Crystal	Space group	System	Functional	Remark	Maximum zone-center phonon frequency (no LO-TO splitting) [cm^-1]	measured
Pb2Ag2LaCa	P-3m1	-	MACE-MPA-0 (machine-learned potential)	without LO-TO splitting	148	-
CrNb2N3	I4/mmm	-	PET-OMat-S (machine-learned potential)	without LO-TO splitting	548	-
AlCuF6	R-3	-	SevenNet-l3i5 (machine-learned potential)	without LO-TO splitting	571	-
Co8W2MoTa	P3m1	-	DFT-PBEsol	without LO-TO splitting	415	-
ordered Cs0.75Na0.25Te	Immm	-	PET-OMAD-S (machine-learned potential)	without LO-TO splitting	214	-
C8H12O4	P-1	at 6 GPa	rVV10	without LO-TO splitting	3448	-
NiPd3Co2	C2/m	-	MACE-MPA-0 (machine-learned potential)	without LO-TO splitting	210	-
RhZrLiSi	F-43m	-	MACE-MPA-0+D3(BJ) (machine-learned potential)	without LO-TO splitting	502	-
Ni2Pt2Co3Mn	P-4m2	-	DFT-r2SCAN	without LO-TO splitting	248	-
Mn2NbS6	C2/m	-	r²SCAN+rVV10	without LO-TO splitting	393	-
BaSiH6	Fm-3m	-	DFT-PBEsol	without LO-TO splitting	1972	-
Ir4MnV3	Cmmm	-	PET-OMat-S (machine-learned potential)	without LO-TO splitting	249	-
ordered Si0.5Ge0.5O2	Cmmm	-	DFT-PBEsol	without LO-TO splitting	872	-
Cu2Sr2SiGe3	Amm2	-	DFT-PBEsol	without LO-TO splitting	354	-
PtCuF4	Immm	-	SevenNet-0 (machine-learned potential)	without LO-TO splitting	552	-
Ag2NaRbSe2	C2/m	-	PET-OMat-S (machine-learned potential)	without LO-TO splitting	267	-
Ni8PtFeMn2	Cm	-	DFT-PBEsol	without LO-TO splitting	307	-
zinc-blende GaSb	F-43m	-2.4% biaxial strain in the (001) plane, other dimensions held	PET-OMAD-S (machine-learned potential)	without LO-TO splitting	230	unstrained GaSb (zinc blende, F-43m): highest zone-centre phonon 225.6 cm⁻¹ (Raman scattering)
Zr6TaSc	P-6m2	-	PET-OMat-S (machine-learned potential)	without LO-TO splitting	208	-
Bi2LaIn2Ag	P-3m1	-	MACE-MPA-0 (machine-learned potential)	without LO-TO splitting	113	-
orthoenstatite-type magnesium metagermanate	-	-2.25% biaxial strain in the (001) plane, other dimensions held	rigid-ion Morse (force field)	without LO-TO splitting	1035	unstrained MgGeO3 (Pbca): highest zone-centre phonon 903 cm⁻¹ (powder, micro-Raman spectroscopy)
Co4MnTiSi2	P4/nmm	-	DFT-PBEsol	without LO-TO splitting	389	-
COSe	R3m	+4.5% biaxial strain in the (10-10) plane, other dimensions held	DFT (LDA)	without LO-TO splitting	1989	-
Cu3Si2GeP6	C2	-	SevenNet-l3i5 (machine-learned potential)	without LO-TO splitting	472	-
LaCsSeTe	R3m	-	BLYP	without LO-TO splitting	138	-
SnNiRu2	P4/mmm	-	MACE-MPA-0 (machine-learned potential)	without LO-TO splitting	211	-
Sr2Au10AlGa	P-4m2	-	SevenNet-0 (machine-learned potential)	without LO-TO splitting	213	-
Cu2Sc3Si4	C2/m	-	SevenNet-l3i5 (machine-learned potential)	without LO-TO splitting	395	-
NbTaMn2O8	P2	-	SevenNet-0 (machine-learned potential)	without LO-TO splitting	743	-
Cu6NiCo	Cmmm	-	EAM (force field)	without LO-TO splitting	265	-
C26H10F4S4	P21/c	-	HSE06+D3(BJ)	without LO-TO splitting	3265	-
In7N3Sb2As2	P1	-	SevenNet-l3i5 (machine-learned potential)	without LO-TO splitting	370	-